First-principles data

D8m Cr<sub>5</sub>Si<sub>3</sub> by rev-vdW-DF2 → mean atomic volume 11.6 A^3/atom [experimental value: volume = 12.18 Å³/atom (diffraction)]
ThOSe in P4/nmm, on the r2SCAN structure by r2SCAN0 → calculated smallest direct band-gap energy E<sub>g</sub>,dir 2.59 eV [experimental value: band gap = 1.65 eV (single crystal, single-crystal optical absorption)]